DFT results

rhombohedral Zn2ZrTiO6 (#146) was studied in SevenNet-0 (machine-learned potential), where its volume per atom equals 11.8 Å^3/atom. Measurements on YZn (Pm-3m) find a volume of 22.56 Å³/atom (diffraction). Within PET-OMAD-S (machine-learned potential), B2 YZn (#221) is found to have a volume per atom of 21.8 Å^3/atom. When unstrained MgO (Fm-3m) is measured, the volume is 9.35 Å³/atom (300 K, diffraction). tetragonal MgO (#136) (+2% uniaxial strain along [001]) was studied in DFT-PBEsol, where its volume per atom equals 12.4 Å^3/atom. Measurements on Sb (Pm-3m) find a volume of 31.55 Å³/atom (diffraction). Within DFT-r2SCAN, simple cubic Sb is found to have a volume per atom of 29.4 Å^3/atom. rhombohedral InGaSe3 (#155) was studied in MACE-MPA-0 (machine-learned potential), where its volume per atom equals 24.3 Å^3/atom. Within PET-OMat-S (machine-learned potential), hexagonal IrCu (#187) is found to have a volume per atom of 13.5 Å^3/atom. monoclinic NbPt3S6Se2 (#10) (-3% biaxial strain in the (100) plane) was studied in GFN1-xTB (tight binding), where its volume per atom equals 16.8 Å^3/atom. When GaN (P63mc) is measured, the volume is 11.52 Å³/atom (diffraction). zinc-blende GaN (F-43m) was studied in DFT-PBE, where its volume per atom equals 12.2 Å^3/atom. Within PET-MAD-S 1.6+D3(BJ) (machine-learned potential), monoclinic W2MoS5Se (#8) (+1% uniaxial strain along [010]) is found to have a volume per atom of 18.4 Å^3/atom. Within DFT (LDA), hexagonal GeSnSeTe (#187) is found to have a volume per atom of 31.3 Å^3/atom. tetragonal La2FeVO6 (#123) was studied in DFT-PBEsol, where its volume per atom equals 11.2 Å^3/atom. monoclinic MoTa3O8 (#8) (at 6 GPa) was studied in DFT-r2SCAN, where its volume per atom equals 12.9 Å^3/atom. As measured, Be (P63/mmc) has a volume of 8.11 Å³/atom (diffraction). hexagonal Be (#194) was studied in DFT-PBE, where its volume per atom equals 7.9 Å^3/atom. Within DFT (LDA), orthorhombic Na3SbAs2Cl2 (#42) (at 3 GPa) is found to have a volume per atom of 20.8 Å^3/atom. Within PET-OMat-S (machine-learned potential), tetragonal Sr2TiRuO6 (#123) (at 2 GPa) is found to have a volume per atom of 12.2 Å^3/atom. rhombohedral SnSi3 (#160) (+1% uniaxial strain along [11-20]) was studied in AM05, where its volume per atom equals 23.8 Å^3/atom. Within SevenNet-0 (machine-learned potential), Mg2ZnO3 (C2/m) (-3% biaxial strain in the (001) plane) is found to have a volume per atom of 9.5 Å^3/atom. Within DFT-PBEsol, tetragonal InGaTe2 (#140) is found to have a volume per atom of 28.4 Å^3/atom. In experiments on unstrained NbN (P63/mmc), the volume is 10.55 Å³/atom (diffraction). delta′-NbN (#194) (+0.8% uniaxial strain along [1-100]) was studied in MACE-MPA-0 (machine-learned potential), where its volume per atom equals 10.9 Å^3/atom. Within DFT (LDA), cubic GeCO4 (#216) is found to have a volume per atom of 14.6 Å^3/atom. orthorhombic Co3Pt3Al2 (#69) (no spin) was studied in DFT-r2SCAN, where its volume per atom equals 12.8 Å^3/atom. Measurements on MgAg (Pm-3m) find a volume of 18.16 Å³/atom (diffraction). Within DFT-PBE, B2 MgAg (#221) is found to have a volume per atom of 18.5 Å^3/atom. Within GFN1-xTB (tight binding), trigonal Ge7Si (#156) is found to have a volume per atom of 24.0 Å^3/atom. monoclinic Ga4PAs3 (#8) was studied in rSCAN, where its volume per atom equals 22.1 Å^3/atom. Within SevenNet-0 (machine-learned potential), Pd2GeSi (Pmc21) is found to have a volume per atom of 15.7 Å^3/atom. Within PET-OMat-S (machine-learned potential), tetragonal Hf2CN (#123) is found to have a volume per atom of 12.1 Å^3/atom. Within rev-vdW-DF2, trigonal W3PtS5Se3 (#156) is found to have a volume per atom of 19.1 Å^3/atom. tetragonal Ta2MoC3 (#139) (-2% uniaxial strain along [100]) was studied in DFT-PBE, where its volume per atom equals 10.9 Å^3/atom. β-NaFeO2-type MgSiN2 (+1% biaxial strain in the (010) plane) was studied in DFT (LDA), where its volume per atom equals 10.6 Å^3/atom. Within RPBE, cubic AgPd2Sn (#216) is found to have a volume per atom of 17.8 Å^3/atom. Experimentally, Cu2ZnGeSe4 (I-42m) has a volume of 21.73 Å³/atom (diffraction). stannite Cu2ZnGeSe4 (I-42m) was studied in DFT-r2SCAN, where its volume per atom equals 21.8 Å^3/atom. tetragonal Pb2ZrTiO6 (#123) (at 6 GPa) was studied in SevenNet-0 (machine-learned potential), where its volume per atom equals 13.3 Å^3/atom.